{"formula": "LiOsPt2", "sg": "P-6m2", "xc": "PBEsol", "phonon-limited resistivity along the most conductive direction at room temperature [μΩ-cm]": 7.30, "ρ_max/ρ_min over crystal directions": 8.11, "phonon-limited electrical resistivity at 77 K from the Ziman formula [μΩ-cm]": 1.83, "phonon-limited TCR at room temperature [% per K]": 0.35, "electron momentum relaxation time at room temperature (Drude model) [fs]": 11.3, "plasma frequency (PBEsol) [eV]": 6.49}
{"formula": "Hf2ZrHgB4", "sg": "P-6m2, hexagonal", "xc": "r2SCAN", "phonon-limited resistivity along the most conductive direction at room temperature [μΩ-cm]": 7.22, "ρ_max/ρ_min over crystal directions": 9.05, "ρ_ph(77 K) from Ziman's formula with r2SCAN [μΩ-cm]": 1.54, "r2SCAN relative temperature coefficient of the electron-phonon resistivity, d(ln ρ)/dT, at room temperature [% per K]": 0.399, "r2SCAN Drude scattering time τ at room temperature [fs]": 25.6, "intraband plasma energy at the r2SCAN level [eV]": 4.32}
{"formula": "MnAs2", "sg": "Pnnm", "xc": "PBEsol", "phonon-limited resistivity along the most conductive direction at room temperature [μΩ-cm]": 100.35, "mean current spin polarization ⟨P⟩ (e-ph scattering only) [%]": -100, "absolute value of the average spin polarisation of the phonon-limited current [%]": 100, "max. current spin polarization P_max over all directions (e–ph scattering only) [%]": 100}
{"formula": "Ti3ZnB4", "sg": "Pmmm", "xc": "PBEsol", "phonon-limited resistivity along the most conductive direction at room temperature [μΩ-cm]": 12.11, "ρ_max/ρ_min over crystal directions": 2.49, "phonon-limited electrical resistivity at 77 K from the Ziman formula [μΩ-cm]": 0.89, "phonon-limited TCR at room temperature [% per K]": 0.505, "electron momentum relaxation time at room temperature (Drude model) [fs]": 39.4, "plasma frequency (PBEsol) [eV]": 2.75}
{"formula": "YbZnAlH", "sg": "P4/nmm, tetragonal", "xc": "PBEsol", "phonon-limited resistivity along the most conductive direction at room temperature [μΩ-cm]": 9.32, "ρ_max/ρ_min over crystal directions": 5.31, "phonon-limited electrical resistivity at 77 K from the Ziman formula [μΩ-cm]": 1.95, "phonon-limited TCR at room temperature [% per K]": 0.41, "electron momentum relaxation time at room temperature (Drude model) [fs]": 21.9, "plasma frequency (PBEsol) [eV]": 4.18}
{"formula": "Ta2CrOs", "sg": "Fm-3m", "xc": "PBEsol", "phonon-limited resistivity along the most conductive direction at room temperature [μΩ-cm]": 7.86, "ρ_max/ρ_min over crystal directions": 1.00, "phonon-limited electrical resistivity at 77 K from the Ziman formula [μΩ-cm]": 0.93, "phonon-limited TCR at room temperature [% per K]": 0.38, "electron momentum relaxation time at room temperature (Drude model) [fs]": 39.6, "plasma frequency (PBEsol) [eV]": 3.96}
{"formula": "NbAu2", "sg": "P6/mmm, hexagonal", "xc": "PBEsol", "phonon-limited resistivity along the most conductive direction at room temperature [μΩ-cm]": 8.61, "ρ_max/ρ_min over crystal directions": 2.91, "phonon-limited electrical resistivity at 77 K from the Ziman formula [μΩ-cm]": 2.34, "phonon-limited TCR at room temperature [% per K]": 0.36, "electron momentum relaxation time at room temperature (Drude model) [fs]": 14.4, "plasma frequency (PBEsol) [eV]": 4.71}
{"formula": "rock-salt PaAs", "xc": "PBEsol", "phonon-limited resistivity along the most conductive direction at room temperature [μΩ-cm]": 8.79, "ρ_max/ρ_min over crystal directions": 1.00, "phonon-limited electrical resistivity at 77 K from the Ziman formula [μΩ-cm]": 1.63, "phonon-limited TCR at room temperature [% per K]": 0.35, "electron momentum relaxation time at room temperature (Drude model) [fs]": 72.6, "plasma frequency (PBEsol) [eV]": 2.77}
{"formula": "PdCd", "sg": "P4/mmm", "xc": "PBEsol", "phonon-limited resistivity along the most conductive direction at room temperature [μΩ-cm]": 2.13, "ρ_max/ρ_min over crystal directions": 1.97, "phonon-limited electrical resistivity at 77 K from the Ziman formula [μΩ-cm]": 0.62, "phonon-limited TCR at room temperature [% per K]": 0.35, "electron momentum relaxation time at room temperature (Drude model) [fs]": 31.1, "plasma frequency (PBEsol) [eV]": 7.04}
{"formula": "CaRhIn5", "sg": "P4/mmm", "xc": "PBEsol", "phonon-limited resistivity along the most conductive direction at room temperature [μΩ-cm]": 13.75, "ρ_max/ρ_min over crystal directions": 1.29, "phonon-limited electrical resistivity at 77 K from the Ziman formula [μΩ-cm]": 2.96, "phonon-limited TCR at room temperature [% per K]": 0.35, "electron momentum relaxation time at room temperature (Drude model) [fs]": 13.3, "plasma frequency (PBEsol) [eV]": 4.99}
{"formula": "AlB2-type MgB2", "sg": "P6/mmm", "xc": "PBEsol", "phonon-limited resistivity along the most conductive direction at room temperature [μΩ-cm]": 5.56, "ρ_max/ρ_min over crystal directions": 1.06, "phonon-limited electrical resistivity at 77 K from the Ziman formula [μΩ-cm]": 0.08, "phonon-limited TCR at room temperature [% per K]": 0.64, "electron momentum relaxation time at room temperature (Drude model) [fs]": 16.7, "plasma frequency (PBEsol) [eV]": 7.12, "lab value": "plasma energy 6.3 eV (roughly, along c, from the spectral weight below 1.7 eV, at room temperature, by ellipsometry and reflectivity, on a single crystal)"}
{"formula": "LaAgAl4Ge2", "sg": "R-3m, rhombohedral", "xc": "PBEsol", "phonon-limited resistivity along the most conductive direction at room temperature [μΩ-cm]": 14.32, "ρ_max/ρ_min over crystal directions": 4.47, "phonon-limited electrical resistivity at 77 K from the Ziman formula [μΩ-cm]": 2.82, "phonon-limited TCR at room temperature [% per K]": 0.37, "electron momentum relaxation time at room temperature (Drude model) [fs]": 18.3, "plasma frequency (PBEsol) [eV]": 3.72}